First-principles data

According to PBEsol, Al1 Ir1 U1 in P-62m has a DOS within ~0.2 eV of EF of 1.645 states/eV per atom, a spin polarisation near the Fermi level of 51.47 % and a max. atomic spin moment ms of 1.444 μB. Experimentally, it has an ordered moment of 0.93 μB (for U, give or take 0.1, at a low temperature, by neutron diffraction, on a single crystal). According to HSE06, the neutral Va_N defect (next to 6 Ti) in Hf1 In1 N1 Ti1 in P-3m1 (calculated in a cell of 32 atoms) has a DOS within ~0.4 eV of EF of 0.375 states/eV per atom.